DFT results

Q: What does hybrid DFT (HSE06) give for a neutral W antisite on the Ta site (site 1 of 3) in Ta5W3 [#123] (32-atom cell, Ta-rich) (remark: doubtful: it includes the strain energy of another functional's geometry)?
A: The formation energy is 0.31 eV.

Q: What does DFT (r2SCAN) give for a neutral missing Zr atom in Hf2ZrC3 [#164] (36-atom cell)?
A: The density of states within about 0.4 eV of the Fermi level is 0.283 states/eV per atom.

Task: estimate the HISS result for the (100) facet of Ta8Pd [#139] (19.3 Å film) (remark: doubtful: it includes the strain energy of another functional's geometry).
Answer: surface energy 3.51 J/m2

Task: estimate the DFT (r2SCAN) result for the (110) facet of Ca4ZnAl [#123] (13.0 Å film) (remark: doubtful).
Answer: density of states within about 0.2 eV of the Fermi level 0.730 states/eV per atom

Task: estimate the MS0 result for Ce2Pd4PtGa3 [P-4m2].
Answer: calculated band gap 0.00 eV

Q: What does r2SCAN+rVV10 give for a neutral Hf-on-Fe antisite in HfFe4Pd [F-43m] (24-atom cell)?
A: The density of states within about 0.4 eV of the Fermi level is 0.711 states/eV per atom, the spin polarisation near the Fermi level is -44.68 %, the net spin moment of the cell is 33.91 μB and the largest spin moment on one atom is 2.641 μB.

Q: What does r2SCAN+rVV10 give for substitutional Pb on the Mg site in SrMgAu5 [#119] (1 in 4)?
A: The density of states within about 0.4 eV of the Fermi level is 0.312 states/eV per atom.

Q: What does HLE17 give for Hf3ZrTaS6Se4 [#8]?
A: The density of states within about 0.4 eV of the Fermi level is 0.294 states/eV per atom.

Task: estimate the DFT (PBEsol) result for a thin film exposing the (100) face of YRu2GeSi (about 8 Å thick, with Ni for the outermost Ru).
Answer: work function 4.16 eV

Task: estimate the hybrid DFT (HSE06) result for the (11-20) facet of AuCrTe2 [#166] (9.9 Å film).
Answer: net magnetic moment 0.77 μB/atom

Task: estimate the DFT (r2SCAN) result for Sn substituting for P in Be2GeSiP4 [I-4] (1 in 16).
Answer: lattice constant a 5.171 Å, lattice constant c 10.45 Å, mean distance from the doped site to its 4 nearest neighbours 2.472 Å and change in volume per atom 2.339 %

Task: estimate the DFT (PBEsol) result for a neutral missing Co atom (site 5 of 6) in Co6NiGe4 [#156] (33-atom cell, from the pure elements).
Answer: formation energy -0.15 eV

Q: What does DFT (r2SCAN) give for Nb4N5 [#87]?
A: The formation energy is -1.23 eV/atom.

Task: estimate the DFT (PBEsol) result for a neutral Pt-on-Cr antisite in CrPt2Pd [P4/mmm] (32-atom cell).
Answer: density of states within about 0.4 eV of the Fermi level 1.190 states/eV per atom, spin polarisation near the Fermi level 45.64 %, net spin moment of the cell 16.26 μB and largest spin moment on one atom 2.689 μB

Q: What does hybrid DFT (HSE06) give for As substituting for S (site 2 of 3) in Ag2CdGeS4 [Pmn21] (1 in 16)?
A: The calculated widest gap near the Fermi level is 0.908 eV, the calculated gap between filled and empty levels is 0.908 eV, the net spin moment of the cell is 1 μB and the largest spin moment on one atom is 0.332 μB.
When undoped Ag2CdGeS4 (Pna21) is measured, the band gap is 2.32 eV (UV/vis/NIR diffuse reflectance).

Task: estimate the r2SCAN-L result for Ti7VSi8 [#47].
Answer: density of states within about 0.4 eV of the Fermi level 0.617 states/eV per atom

Q: What does hybrid DFT (HSE06) give for the (010) facet of CrIrNi [#11] (6.2 Å film) (remark: doubtful: it includes the strain energy of another functional's geometry)?
A: The surface energy is 2.64 J/m2.

Q: What does HISS give for a neutral missing O atom (6-fold site) in Sr6NbO8 [#225] (30-atom cell) (remark: doubtful: the run may have ended in a false, metastable or unconverged electronic or spin state)?
A: The density of states within about 0.4 eV of the Fermi level is 0.273 states/eV per atom.

Task: estimate the DFT (r2SCAN) result for a neutral Ag self-interstitial in NaAgC2 [#123] (32-atom cell).
Answer: largest shift of a host atom 1.020 Å

Task: estimate the sX-LDA result for the (10-10) facet of KYTe2 [#166] (5.1 Å film).
Answer: electron affinity 3.41 eV

Q: What does v2-sregTM give for Pd substituting for Cu (site 2 of 3) in eta2-AlCu [C2/m] (1 in 15)?
A: The density of states within about 0.4 eV of the Fermi level is 0.203 states/eV per atom.

Task: estimate the rVV10 result for As4S3O [#1].
Answer: mean distance from O to its 2 nearest neighbours 1.889 Å

Task: estimate the DFT (r2SCAN) result for Sc8In4Al4ON15 [R3m].
Answer: lattice constant a 6.266 Å and lattice constant c 30.81 Å

Q: What does DFT (PBEsol) give for Ta5Nb2N7 [#187]?
A: The shear modulus (Hill average) is 248.6 GPa, the Young's modulus (Hill average) is 604.8 GPa, the elastic constant C11 is 653.3 GPa, the elastic constant C12 is 217.2 GPa and the elastic constant C13 is 156.0 GPa.